DFT results

Formula & Space group & Theory & Remark & Result & experiment \\
\hline
PbSi₃Ge₄ & No. 156 & SevenNet-0 (machine-learned potential) & doubtful: it relaxed to a cell whose proportions differ from the given one's by over 8% & elastic constant C44 7.25 GPa; Poisson's ratio (Hill average) 0.387; longitudinal speed of sound in a polycrystal 3.792 km/s; transverse speed of sound in a polycrystal 1.628 km/s; elastic Debye temperature 188.7 K & - \\
Ag₉InSn₂ & No. 187 & PET-OMat-S (machine-learned potential) & - & elastic constant C44 10.00 GPa & - \\
hexagonal YGaO₃ & No. 185 & r2SCAN & - & elastic constant C44 109.7 GPa; Poisson's ratio (Hill average) 0.300; longitudinal speed of sound in a polycrystal 7.091 km/s; transverse speed of sound in a polycrystal 3.789 km/s; elastic Debye temperature 546.0 K & - \\
ordered Cd₀.₈Hg₀.₂Se & No. 119 & PBEsol & - & elastic constant C44 22.20 GPa; Poisson's ratio (Hill average) 0.367; longitudinal speed of sound in a polycrystal 3.440 km/s; transverse speed of sound in a polycrystal 1.575 km/s; elastic Debye temperature 173.2 K & - \\
In₅ScN₆ & No. 157 & PET-OMat-S (machine-learned potential) & - & elastic constant C44 51.80 GPa; Poisson's ratio (Hill average) 0.306; longitudinal speed of sound in a polycrystal 5.611 km/s; transverse speed of sound in a polycrystal 2.965 km/s; elastic Debye temperature 392.8 K & - \\
Pd & Fm-3m & LDA & - & elastic constant C44 84.36 GPa; Poisson's ratio (Hill average) 0.390; longitudinal speed of sound in a polycrystal 4.925 km/s; transverse speed of sound in a polycrystal 2.089 km/s; elastic Debye temperature 290.7 K & C44 = 72 GPa (cubic, single crystal, 298 K, adiabatic), Poisson's ratio = 0.39 (polycrystal, 295 K), longitudinal speed of sound = 4540 m/s, or 4.54 km/s (fcc, 293 K), transverse speed of sound = 1900 m/s (fcc), Debye temperature = 283 K (fcc, 0 K, calorimetric) \\
LaYOsMg & No. 216 & PBE & - & elastic constant C44 15.64 GPa; Poisson's ratio (Hill average) 0.387; longitudinal speed of sound in a polycrystal 3.596 km/s; transverse speed of sound in a polycrystal 1.545 km/s; elastic Debye temperature 179.7 K & - \\
L12 ScGa₃ & No. 221 & PBEsol & - & elastic constant C44 41.87 GPa; Poisson's ratio (Hill average) 0.277; longitudinal speed of sound in a polycrystal 4.750 km/s; transverse speed of sound in a polycrystal 2.638 km/s; elastic Debye temperature 343.0 K & - \\